crystal, symmetry, system, theory, remark, result, observed
Cd₂MgO₃, "Cm, No. 8", -, PBE, -, mean bond length at the Cd site for 4-fold coordination 2.227 angstrom, -
Ti₄CN, "I-4m2, No. 119", "(100) facet, d_slab = 4.2 Å", PBEsol, -, workfunction 3.61 eV, -
Ag, Fm-3m, "(001) surface, 16.0 Å film", EAM (force field), -, surface energy γ 0.98 J/m^2, Ag (Fm-3m): mean surface energy = 1.14 J/m² (crystal-vapor)
ZnTe, "F-43m, No. 216", "(110) facet, d_slab = 19.3 Å", PBEsol, -, VBM depth below vacuum 5.12 eV, ionisation energy = 5.76 eV ((110) face)
ZrTiSn2Se8, P2/m, "sheet, 1 layer", SevenNet-l3i5 (machine-learned potential), doubtful: it includes the strain energy of another functional's geometry, heat of formation -0.78 eV/atom, -
Sn₂V, "Fddd, No. 70", "(010) facet, d_slab = 7.1 Å", PBE, -, workfunction 4.11 eV, -
Sc₄YN₅, "C2/m, No. 12", "(100) facet, d_slab = 9.3 Å", PBEsol, -, surface energy γ 3.04 J/m^2, -
Al, -, "(111)-cut slab, roughly 9 Å in thickness, outermost Al sites occupied by In", r2SCAN, doubtful, DOS near EF (about ±0.2 eV) 0.347 states/eV per atom, -
ordered Hf₀.₅Zr₀.₅O₂, "Pmmn, No. 59", "(100) facet, d_slab = 5.4 Å", PBE0@PBE, -, computed band gap 5.06 eV, -
In₄NiAg, "I422, No. 97", -, PBEsol, -, atomic volume 19.8 Å3/atom, -
hexagonal close-packed Ni, -, "(0001) facet, d_slab = 10.0 Å", r2SCAN, doubtful: it includes the strain energy of another functional's geometry, surface energy γ 2.05 J/m^2, Ni (Fm-3m): mean surface energy = 1.9 J/m²
Al2NP, P3m1, -, MACE-MPA-0 (machine-learned potential), -, wavenumber of the lowest-lying optical phonon at the Brillouin zone centre (negative if imaginary) 161.8 cm⁻¹, -
rock-salt AgCl, Fm-3m, "K substituting for Ag, 1 in 16", optB88-vdW, doubtful: it includes the strain energy of another functional's geometry, substitution energy E_sub -3.22 eV, -
ordered NbAs₀.₅P₀.₅, "Pmm2, No. 25", "(100) facet, d_slab = 11.8 Å", PBEsol, -, workfunction 4.64 eV, -
Nb₂Ta₂Y₄O₁₅N, "P1, No. 1", -, PBEsol, -, computed largest gap near EF 2.442 eV; computed HOMO-LUMO gap 0.488 eV, -
TiSi, "Cmmm, No. 65", "(010) facet, d_slab = 4.1 Å", PBEsol, -, DOS near EF (about ±0.2 eV) 0.529 states/eV per atom, -